DFT results

| Crystal | Symmetry | Functional | Remark | Result | expt. |
|---|---|---|---|---|---|
| defect chalcopyrite HgIn₂Te₄ | - | HSE06 | - | calculated bandgap 1.30 eV | band gap 0.86 eV |
| ZrOSe | Pnma | r2SCAN | - | formation enthalpy -2.62 eV/atom | - |
| Zr₄CN₃ | I4/mmm | r2SCAN | - | volumetric mass density 7.06 g/cc; E_compound − E_competing phases -1 meV/atom; cohesive energy E_c 7.34 eV/atom; electronic density of states at the Fermi level N(E_F) 0.27 per eV per atom | - |
| Hg₂MoTe₂O₈ | C2/c | HSE06 | without LO-TO splitting | highest Γ-point phonon frequency 1002 1/cm | - |
| HoBiTe₃ | R3c | r2SCAN | - | formation enthalpy -0.90 eV/atom | - |
| LaSbSiO₆ | P312 | r2SCAN | without LO-TO splitting | highest Γ-point phonon frequency 735 1/cm | - |
| zinc selenocyanate (Zn(SeCN)₂) | I-4 | HSE06 | - | calculated smallest direct gap 4.70 eV | - |
| ThHg₂ | P6/mmm | PBEsol | - | volumetric mass density 14.54 g/cc; electronic density of states at the Fermi level N(E_F) 0.65 per eV per atom | - |
| AgICl₄ | I4/mcm | r2SCAN+D4 | - | magnetization M 0.00 μ_B/atom | - |
| LiBa₄B₃N₆ | R3m | r2SCAN | - | calculated smallest direct gap 3.05 eV | - |
| NaScTi2O6 | R3 | HSE06 | - | volume 10.9 Å³/atom | - |
| KLiZnS₂ | I-4m2 | r2SCAN | - | electron density-of-states effective mass 0.29 m_0; minimum directional electron effective mass 0.27 m_0; largest principal value of the conduction-band effective mass tensor 0.36 m_0; energy separation to the next conduction band at the CBM 1.30 eV; density of states effective mass of holes m_dh 4.72 m_0; effective hole mass m_h* along the direction of smallest mass 0.88 m_0 | - |
| YTi₂O₅F | Pmc2₁ | r2SCAN | - | magnetization M 0.00 μ_B/atom | - |
| ordered CsGeBr₁.₅Cl₁.₅ | P3m1 | r2SCAN+rVV10 | - | volume 34.2 Å³/atom | - |
| La₂Ni₂Sn | Cmmm | r2SCAN | - | formation enthalpy -0.52 eV/atom | - |
| sodium antimony disulfide (NaSbS₂) | R-3m | optB86b-vdW | - | magnetization M 0.00 μ_B/atom | - |